calcium titanate-type MgAl2O4, Ge atom occupying an O lattice site (next to 3 Al), site fraction 1/24
functional: PBEsol
calculated widest gap near the Fermi level: 2.531 eV
calculated gap between filled and empty levels: 0.561 eV

Cs5Br3I2 (space group C2/m)
functional: HISS
calculated widest gap near the Fermi level: 5.317 eV
calculated gap between filled and empty levels: 5.317 eV

double perovskite Ba2MgMoO6, Cl atom occupying an O lattice site, site fraction 1/24
functional: mBJ
calculated widest gap near the Fermi level: 2.563 eV
calculated gap between filled and empty levels: 0.000 eV
expt.: undoped Ba2MgMoO6 (Fm-3m): band gap 2.7 eV (powder, diffuse reflectance)

CsCaN3O6 (space group #146), K atom occupying a Cs lattice site, site fraction 1/4
functional: HISS+SOC
calculated widest gap near the Fermi level: 5.724 eV
calculated gap between filled and empty levels: 5.724 eV

AsNbO4 (space group #7), neutral missing O atom (site 1 of 4), 24-site supercell
functional: DD-r2SCANH
calculated widest gap near the Fermi level: 2.381 eV
calculated gap between filled and empty levels: 2.381 eV

LiBi3O4At2 (space group C2)
functional: PBEsol
calculated widest gap near the Fermi level: 1.127 eV
calculated gap between filled and empty levels: 1.127 eV

ZnBF5 (space group #15), Ga atom occupying a Zn lattice site, site fraction 1/4
functional: HSE06
calculated widest gap near the Fermi level: 4.364 eV
calculated gap between filled and empty levels: 1.758 eV
net spin moment of the cell: 1 μB
largest spin moment on one atom: 0.297 μB

MnSb4Se7 (space group #12)
functional: HSE06
remark: not the ground state
calculated widest gap near the Fermi level: 0.778 eV
calculated gap between filled and empty levels: 0.778 eV
largest spin moment on one atom: 4.583 μB

MgAcReO6 (space group #149)
functional: r2SCANh
calculated widest gap near the Fermi level: 2.973 eV
calculated gap between filled and empty levels: 2.973 eV

HfSiO4 (space group #141)
functional: DD-r2SCANH
calculated widest gap near the Fermi level: 8.492 eV
calculated gap between filled and empty levels: 8.492 eV
expt.: HfSiO4 (amorphous): band gap 6.0 eV

BaCuAs (space group P213)
functional: r2SCAN
calculated widest gap near the Fermi level: 0.996 eV
calculated gap between filled and empty levels: 0.996 eV

CdGa2SiO6 (space group #164)
functional: PBEsol
calculated widest gap near the Fermi level: 0.508 eV
calculated gap between filled and empty levels: 0.508 eV

RhSi3As2 (space group P1)
functional: ωB97X
remark: doubtful: the k-points may have missed a band edge, or a crossing of bands
calculated widest gap near the Fermi level: 5.352 eV
calculated gap between filled and empty levels: 5.352 eV

FrRb2Ag3As2 (space group R-3m), Si substituting for As, 1 in 8
functional: RS-DDH
remark: doubtful: the k-mesh, or the interpolation on it, may be too coarse
calculated widest gap near the Fermi level: 0.722 eV
calculated gap between filled and empty levels: 0.722 eV

ordered Mg0.25Cd0.625Hg0.125Te (space group #8)
functional: optB88-vdW
calculated widest gap near the Fermi level: 0.874 eV
calculated gap between filled and empty levels: 0.874 eV

Ga2BiSbO8 (space group Cmmm), neutral Ga-on-Bi antisite, 48-atom cell
functional: HSE06
remark: doubtful
calculated widest gap near the Fermi level: 1.433 eV